Computed values

Calculations on a sheet of MoReS3Se (+1% biaxial strain in its plane) with DFT-r2SCAN yield a N(E) within ~0.2 eV of E$_{F}$ of 0.565 states/eV per atom.

Calculations on OII-hafnia (at 4.5 gigapascals) with DFT-PBE yield a volume per atom of 9.8 Å3/atom. When HfO2 (P21/c) at ambient pressure is measured, the volume is 11.53 Å³/atom (diffraction).

With SCAN, we obtain for Cu$_{2}$TlTe$_{2}$ (I4/mmm) a calculated band gap E$_{g}$ of 0.00 eV.

Calculations on Ta2NbVC2 (P3m1) with DFT-PBE yield a volume per atom of 13.3 Å3/atom.

With MACE-MPA-0 (machine-learned potential), we obtain for CoNiCu2 (Pmm2) (+2% uniaxial strain along [100]) a volume per atom of 11.5 Å3/atom.

Calculations on CsKHfF$_{6}$ (P3m1) (biaxially strained by +1.2% in the (0001) plane) with HSE06@PBE yield a calculated minimum direct energy gap of 9.456 eV.

With DFT-r2SCAN, we obtain for Ti3Ta3C4Si2 (P3m1) a N(E) within ~0.4 eV of E$_{F}$ of 0.347 states/eV per atom.

With DFT-PBE, we obtain for TaNbC2 (P-6m2) a unit cell dimension a of 3.709 Å, a cell parameter along the c axis of 4.432 Å, a crystallographic density D$_{x}$ of 9.367 g/cm³, an average nearest-neighbor distance of 2.141 Å, a shortest Nb–neighbor distance in the first coordination shell of 2.141 Å and a longest Nb bond length in the first coordination shell of 2.216 Å.